Computed values

1. tetragonal CsCdTlF4 (No. 107): vdW-DF-cx calculated energy gap 3.90 eV
2. K2YBiS4 (P2/m), +0.75% uniaxial strain along [100]: GW (G₀W₀@r2SCAN) calculated energy gap 3.29 eV
3. α-VIr (No. 65), uniaxially strained by +2.4% along [010], zero transverse strain: SG4 calculated energy gap 0.00 eV
4. Pb2SeS (P4mm): rev-vdW-DF2 calculated energy gap 0.45 eV [expt.: PbS0.5Se0.5 (alloy, Fm-3m): band gap 0.33 eV (300 K)]
5. monoclinic InGaAs2 (No. 8), at the lattice parameters of InGaSb2: r2SCAN+D4 calculated energy gap 0.00 eV [expt.: Ga0.5In0.5As (alloy, F-43m): band gap 0.72 eV (polycrystal, 300 K, direct, n = 5e16 to 2.5e18 cm-3, photoconductivity)]
6. monoclinic SnGeSi2O8 (No. 12): MGGAC calculated energy gap 4.07 eV
7. trigonal GaAl2P2As (No. 156), at p = 2 GPa: hybrid DFT (HSE06) calculated energy gap 2.06 eV
8. orthorhombic Ta5Mo3 (No. 65): hybrid DFT (HSE06) calculated energy gap 0.00 eV
9. PtGeS (P213): PBEsol0 calculated energy gap 2.21 eV
10. omega-Nb (P6/mmm), +3% uniaxial strain along [1-100], other dimensions held: HSEsol calculated energy gap 0.00 eV [expt.: unstrained Nb (Im-3m): band gap 0 eV (a metal, no gap)]
11. tetragonal AgCu2SbTe4 (No. 121): hybrid DFT (HSE06) (remark: doubtful) calculated energy gap 0.37 eV
12. trigonal K3Ta2PO9 (No. 164): r2SCAN+D3(BJ)-ATM calculated energy gap 2.90 eV
13. ideal β-cristobalite germanium dioxide: RS-DDH calculated energy gap 7.66 eV [expt.: GeO2 (rutile, P42/mnm): band gap 4.68 eV (10 K, optical absorption)]
14. monoclinic Cs2HgPo2 (No. 12): B1WC calculated energy gap 1.56 eV
15. monoclinic TaMoW2 (No. 10): hybrid DFT (HSE06) calculated energy gap 0.00 eV
16. CdSb-type zinc monoarsenide: r2SCAN+D3(BJ) calculated energy gap 0.62 eV [expt.: band gap 0.9 eV (diffuse reflectance)]
17. Pd2InGa (P4/mmm): optB88-vdW calculated energy gap 0.00 eV
18. NaLi2BrI2 (I4/mmm): hybrid DFT (HSE06) calculated energy gap 5.02 eV
19. 6H-silicon carbide, +2% (11-20) biaxial strain: hybrid DFT (HSE06) calculated energy gap 2.70 eV [expt.: unstrained SiC (6H, P63mc): band gap 3.0 eV (indirect)]
20. tetragonal yttrium niobate (YNbO4) (No. 141), [100]–[001] shear strain: +4.5%: hybrid DFT (HSE06) calculated energy gap 5.64 eV [expt.: unstrained YNbO4 (C2/c): band gap 4.1 eV]
21. KSeS7 (Cm): DFT (LDA) calculated energy gap 0.00 eV
22. monoclinic LiLu2TaO6 (No. 14), at the lattice parameters of LiLa2TaO6: DFT-PBEsol calculated energy gap 3.91 eV
23. Ta2Mo (C2/m): TASK calculated energy gap 0.00 eV
24. hexagonal MgSnS2 (No. 186): vdW-DF-cx calculated energy gap 1.06 eV
25. orthorhombic In2GaAlSb4 (No. 25): evGW0@r2SCAN calculated energy gap 0.80 eV
26. triclinic Hg2InAlI4 (No. 1), +0.75% (001) biaxial strain: optB88-vdW calculated energy gap 1.75 eV
27. rhombohedral K4CdN2 (No. 166): DD-r2SCANH calculated energy gap 1.71 eV
28. tetragonal SrMgAgSn2 (No. 119): HSE03 calculated energy gap 0.00 eV
29. theta-alumina: DFT-PBEsol calculated energy gap 4.54 eV [expt.: band gap 7.4 eV (θ)]
30. rhombohedral ZnCd5Te6 (No. 146): AM05 calculated energy gap 0.85 eV
31. orthorhombic Cu5As (No. 65): hybrid DFT (HSE06) calculated energy gap 0.00 eV
32. orthorhombic tin selenide (SnSe) (No. 42), at p = 3 GPa: DFT (LDA) calculated energy gap 0.00 eV [expt.: SnSe (orthorhombic alpha-SnSe, Pnma) at ambient pressure: band gap 0.96 eV (single crystal, 300 K)]